compound	space group	system	observed	functional	remark	result
WSi3C4	P3m1	+1.5% biaxial strain in the (0001) plane	-	DFT-r2SCAN	-	V/N 11.2 Å³/atom
WFeCo2P2	Pmc21	-	-	DFT-PBE	-	calculated band gap 0.00 eV
HfTiSi4	No. 22	-	-	PET-OMat-S (machine-learned potential)	without LO-TO splitting	top zone-centre optical mode 384 cm^-1
Mn3Fe3Sn2	P-6m2	-1.5% biaxial strain in the (0001) plane	-	MACE-MPA-0 (machine-learned potential)	-	V/N 14.0 Å³/atom
Ni3Fe	No. 166	uniaxially strained by +2% along [11-20]	unstrained Ni3Fe (Pm-3m): volume 11.14 Å³/atom (diffraction)	MACE-MPA-0 (machine-learned potential)	-	V/N 11.3 Å³/atom
AlB3N3As	No. 44	-	-	DFT (LDA)	doubtful: it includes the strain energy of another functional's geometry	ΔHf -0.82 eV atom⁻¹
NiVN2Br2	No. 187	-	-	rev-vdW-DF2	-	calculated density 5.037 g/cm3; average nearest-neighbor distance 2.084 Å; a 3.252 Å; lattice constant c 10.70 Å; average distance from the Ni site to its 6 nearest neighbors 2.510 Å
brizziite (sodium metaantimonate)	-	-	-	DFT-PBEsol	-	elastic constant C33 88.44 GPa; elastic constant C44 21.12 GPa; Poisson's ratio νH in the Hill approximation 0.294; longitudinal sound velocity vl (polycrystalline) 5.135 km s⁻¹; transverse sound velocity vt of the polycrystalline aggregate 2.774 km s⁻¹; Debye characteristic temperature from elastic data 390.4 K